First-principles data

- ordered Mg0.5Cd0.5SnPAs (P1): DFT-LDA formation energy -0.19 eV atom⁻¹
- ScPtCo4 (F-43m): r2SCAN-L (remark: doubtful: it includes the strain energy of another functional's geometry) formation energy -0.31 eV atom⁻¹
- Pd8B3C (P422): HSE06 hybrid DFT formation energy 0.09 eV atom⁻¹
- K2TiH6 (P-62m): PET-OMat-S+D3(BJ) (machine-learned potential) formation energy -0.31 eV atom⁻¹
- BaSrMg2SiGe (Imm2): PET-OMat-S (machine-learned potential) formation energy -0.45 eV atom⁻¹
- Ba2LaTaO6 (C2/m): r2SCAN meta-GGA formation energy -3.43 eV atom⁻¹
- ScZn2Ga (P4/mmm): TPSS formation energy -0.40 eV atom⁻¹
- ordered Hg0.2Zn0.8S0.8Te0.2 (R3m): AM05 (remark: doubtful: it includes the strain energy of another functional's geometry) formation energy -0.50 eV atom⁻¹
- MgTiCuIn (P4mm): HSE06 hybrid DFT formation energy -0.09 eV atom⁻¹
- Zr4CN3 (Pmmm): DFT (PBEsol) formation energy -1.71 eV atom⁻¹
- TaNbSi (Fmmm): HSE06 hybrid DFT formation energy -0.69 eV atom⁻¹
- ordered W0.75Mo0.25 (Pm-3n): HSE06 hybrid DFT (remark: doubtful: it includes the strain energy of another functional's geometry) formation energy 0.15 eV atom⁻¹
- ordered AuIn0.5Al0.5SSe (P1): HSE06 hybrid DFT formation energy -0.54 eV atom⁻¹
- Ta2CoNi3 (R-3m): RPA@r2SCAN formation energy -0.20 eV atom⁻¹
- YPt5 (F-43m): r2SCAN+SOC formation energy -0.65 eV atom⁻¹
- ordered MgTe0.25S0.5Se0.25 (Pmm2): DFT (PBEsol) formation energy -1.19 eV atom⁻¹
- Ti2N (R-3m): r2SCAN meta-GGA formation energy -1.38 eV atom⁻¹; vs lab value: Ti2N (P42/mnm): formation enthalpy = -397.4 kJ/mol, or -1.373 eV/atom (handbook value quoted as experimental)
- ordered AlAs0.5P0.25Sb0.25 (I-4): AM05 formation energy -0.32 eV atom⁻¹
- CaSn2S3 (I4/mmm): DFT-LDA formation energy -1.12 eV atom⁻¹
- SrB2S4 (Cccm): DFT (PBEsol) formation energy -1.01 eV atom⁻¹
- Al2SSe2 (C2/m): DFT (PBEsol) formation energy -0.90 eV atom⁻¹
- TaNb2C3 (P-62c): TM formation energy -0.17 eV atom⁻¹
- ordered Cs0.5Rb0.5O (C2221): r2SCAN+D3(BJ)-ATM formation energy -1.17 eV atom⁻¹
- ordered InP0.5As0.5 (R-3m): AM05 (remark: doubtful: it includes the strain energy of another functional's geometry) formation energy -0.08 eV atom⁻¹